Computed values

In experiments on FeO(OH) (Pnma), the volume is 8.55 Å³/atom (298 K, diffraction). When FeO(OH) (iron oxyhydroxide) in Cmc21 is calculated with r2SCAN+U+rVV10, the mean atomic volume is 9.6 Å³ per atom. We ran r2SCAN on CaMgAgAu in F-43m and found that its mean atomic volume is 21.0 Å³ per atom.